Within GGA-PBEsol, SnSSe in No. 74 is found to have a V/N of 25 A^3/atom.
pyrite-type PtBi<sub>2</sub> was studied in LDA, where its density of states within about 0.4 eV of the Fermi energy equals 0.361 states/eV per atom.
The (10-10) surface of MoCrC2 in P-3m1 (7.3 Å film) was studied in r²SCAN (remark: doubtful), where its density of states within about 0.2 eV of the Fermi energy equals 0.506 states/eV per atom.
Within MACE-MPA-0 (machine-learned potential), Ba<sub>2</sub>SrHfTi<sub>2</sub>O<sub>9</sub> in No. 65 is found to have an E<sub>f</sub> of -3.3 eV/atom.
Within LDA, Al3B3N3SbP2 in P-62m is found to have a calculated band gap E<sub>g</sub> of 0.0 eV.
A magnesium dopant on a gallium site in GaBP<sub>2</sub> in No. 160 (1-in-7 replacement) was studied in LDA, where its ΔE<sub>sub</sub> equals 0.8 eV.
Within MACE-MPA-0 (machine-learned potential), B1 LiCl is found to have a V/N of 17 A^3/atom. As measured, it has a volume of 17.00 Å³/atom (diffraction).
Within WC, ilmenite-type MgGeO3 in R-3 is found to have a calculated width of the largest electronic gap close to E<sub>F</sub> of 3.801 eV and a calculated gap between the highest occupied and lowest unoccupied levels of 3.801 eV. As measured, MgGeO3 (Pbca) has an optical gap of 5.68 eV (polycrystal, 295 K, diffuse reflectance).
Within PET-OMat-S (machine-learned potential), the ordered InP<sub>0.5</sub>As<sub>0.5</sub> (11-20) surface in No. 156 (6.3 Å thick film) is found to have a surface energy of 0.5 J/m2.
Within GGA-PBE, La2ScInO6 in P21/c (remark: doubtful: it includes the strain energy of another functional's geometry) is found to have an E<sub>f</sub> of -3.0 eV/atom.
MgCd2O3 in Cm was studied in GGA-PBE, where its ρ equals 5.381 g/cc, its average distance from each atom to its closest neighbor equals 2.088 Å, its cell parameter a equals 12.92 Å, its length of lattice vector b equals 3.511 Å, its cell length c equals 8.331 Å and its ∠(a, c) of the conventional cell equals 103.9 degrees.
Within r²SCAN, BaNi<sub>2</sub>Al<sub>9</sub> in No. 191 is found to have a density of states within about 0.4 eV of the Fermi energy of 0.325 states/eV per atom.
Within r²SCAN, Te substituting for I in γ-CuI in F-43m (1 in 16) is found to have a ΔE<sub>sub</sub> of 0.6 eV.
Within optB88-vdW, Ga substituting for Cd (site 2 of 2) in MgCdZnS3 in P3m1 (1 in 6) is found to have a calculated width of the largest electronic gap close to E<sub>F</sub> of 1.290 eV and a calculated gap between the highest occupied and lowest unoccupied levels of 0.000 eV.
Within PET-OMat-S (machine-learned potential), the (11-20) surface of TiTaC2 in R-3m (6.2 Å film) is found to have a surface energy of 3.3 J/m2.
Within r²SCAN, the In<sub>2</sub>Ga<sub>2</sub>AlP<sub>5</sub> (11-20) surface in No. 160 (4.0 Å thick film) is found to have an electron affinity χ of 3.6 eV.